At the MS2 level, antifluorite Li2S (Fm-3m) shows a calculated band gap of 3.86 eV.
According to DFT (LDA), a two-dimensional structure of PtSSe (remark: doubtful) has an ionisation energy of 6.52 eV.
According to DFT-PBEsol, the (010) facet of PdNiGe₂ (P2₁/m) (5.2 Å thick) has a WF of 4.51 eV.
At the DFT-r2SCAN level, the (112̄0) facet of ZrVC₂ (R3̄m) (9.3 Å thick) shows a nearest-neighbor distance averaged over all atoms of 2.045 Å, a slab thickness between the outermost nuclei of 7.930 Å and a shortest interatomic distance of 1.912 Å.
At the PET-OMat-S (machine-learned potential) level, the (112̄0) facet of Pt₃NiAl₆ (P3m1) (6.2 Å thick) shows a specific surface energy of 1.37 J/m².
According to DFT-PBEsol, the (11-20) surface of Ga5PAs4 (R3m) (6.0 Å film) has a calculated minimum vertical band gap of 0.489 eV. Experimentally, bulk Ga5PAs4 (alloy, F-43m) has a band gap of 1.62 eV (300 K).
According to DFT-PBEsol, the (010) surface of LiSrSb (Pnma) (9.5 Å film) (remark: doubtful: it includes the strain energy of another functional's geometry) has a specific surface energy of 0.74 J/m².
At the PET-OMat-S (machine-learned potential) level, the (010) surface of MnFe3 (C2/m) (3.6 Å film) shows a specific surface energy of 2.62 J/m².
At the DFT-PBEsol level, the (010) surface of Ta2AsP (Imm2) (6.8 Å film) shows a density of states within about 0.2 eV of the Fermi energy of 0.528 states/eV per atom.
At the DFT-PBE level, the (001) surface of GeSiO4 (P21) (21.4 Å film) shows an electron affinity (EA) of 5.49 eV.
According to DFT (LDA), Si (C2/m) has a calculated minimum vertical band gap of 0.443 eV. As measured, Si (phase not stated) has a smallest direct gap of 3.4 eV (4.2 K, at the Γ point).
At the DFT-PBEsol level, Fe substituting for Co (6-fold site) in YCo5 (P6/mmm) (6.67% Fe) shows a density of states within about 0.4 eV of the Fermi energy of 1.279 states/eV per atom, a spin polarization P close to the Fermi level of -68.84 %, a total magnetic moment per cell of 22.22 μ_B and a max. atomic spin moment ms of 2.523 μ_B.
At the DFT-r2SCAN level, a neutral germanium vacancy (V_{Ge}) (next to 3 Ge and 1 Sn) in ordered Sn₀.₂₅Ge₀.₇₅ (P6₃mc) (32-atom supercell, Sn-rich conditions) (remark: doubtful: it includes the strain energy of another functional's geometry) shows a formation energy E_f of 2.17 eV.
At the Buckingham (force field) level, the (001) facet of rutile TiO₂ (P4₂/mnm) (8.8 Å thick) shows a specific surface energy of 2.39 J/m². In the lab, TiO2 (rutile, P42/mnm) shows a mean surface energy of 2.2 J/m² (anhydrous surface).
At the RPBE level, HfTiGe₂Si₂ (C2) (remark: doubtful: it includes the strain energy of another functional's geometry) shows a heat of formation of -0.38 eV atom⁻¹.
At the DFT-PBE level, the (001) surface of PdSbTe (P213) (13.3 Å film) shows a density of states within about 0.2 eV of the Fermi energy of 0.448 states/eV per atom.
At the DFT-PBEsol level, a lithium atom occupying a silver lattice site (Li_{Ag}) in Pt₂ZnAg (P4/mmm) (1 out of 8) shows a length of lattice vector a of 3.944 Å, a c-axis length of 3.800 Å, an average distance from the dopant site to its 12 nearest neighbors of 2.712 Å and a relative change in volume per atom of -1.041 %.
At the DFT-r2SCAN level, 1T-PtSe2 (P-3m1) (remark: doubtful: it includes the strain energy of another functional's geometry) shows a heat of formation of -0.42 eV atom⁻¹.
At the DFT-PBE level, the (10-10) surface of WN (P63/mmc) (4.9 Å film) shows a specific surface energy of 1.07 J/m².
According to DFT-HSE06, the (010) facet of Ag₄GeCS₆ (Cm) (17.7 Å thick) has a calculated minimum vertical band gap of 1.661 eV.
At the PET-OMat-S (machine-learned potential) level, a neutral Se vacancy (next to 4 Cd) in Mg3Cd5Se2Te6 (R3m) (48-atom cell, from the pure elements) shows a formation energy E_f of 2.53 eV.
At the PET-OMat-S (machine-learned potential) level, Ni3S2 (R32) shows a heat of formation of -0.36 eV atom⁻¹. When Ni3S2 (R32) is measured, the formation enthalpy is -0.421 eV/atom (trigonal, 298 K).
According to DFT-PBE, the (112̄0) facet of Ga₃PAsSb (P3m1) (8.1 Å thick) has an ionisation energy of 4.77 eV.
According to DFT (LDA), ZrSc₂Ru₃P₃ (Amm2) has a density of states within about 0.4 eV of the Fermi energy of 0.455 states/eV per atom.
According to DFT (LDA), neutral interstitial hydrogen (Hᵢ) in A15 Nb₃Pb (Pm3̄n) (32-atom supercell, Pb-rich conditions) (remark: doubtful: it includes the strain energy of another functional's geometry) has a formation energy E_f of -0.73 eV.
According to PBE+D3(BJ), TeSe₅ (C2) has a length of lattice vector a of 7.114 Å, a unit-cell parameter b of 4.078 Å, a c-axis length of 10.56 Å and a β (conventional cell) of 90.64 °.
At the DFT-PBE level, the (101̄0) facet of wurtzite InSb (4.0 Å thick) shows a specific surface energy of 0.28 J/m².
According to rSCAN, a neutral Bi vacancy in Na3BiSe4 (I-43m) (32-atom cell, from the pure elements) (remark: doubtful: it includes the strain energy of another functional's geometry) has a formation energy E_f of 0.74 eV.
According to WC, the (111) facet of RhAl₃ (Pm3̄m) (4.4 Å thick) has a WF of 4.73 eV.
According to r2SCAN+D3(BJ), a two-dimensional structure of TiOBr (Pmmn) (layer number N = 1) has a WF of 4.82 eV.
At the DFT-PBE level, an indium atom occupying a tin lattice site (In_{Sn}) (site 2 of 4) in La₃Sn₇ (Cmmm) (In doping level: 7.14%) shows a length of lattice vector a of 4.660 Å, a unit-cell parameter b of 26.18 Å, a c-axis length of 4.721 Å, an average distance from the dopant site to its 10 nearest neighbors of 3.365 Å and a relative change in volume per atom of -0.212 %.
According to DFT-r2SCAN, Ni2As (P-62m) has a density of states within about 0.4 eV of the Fermi energy of 0.549 states/eV per atom.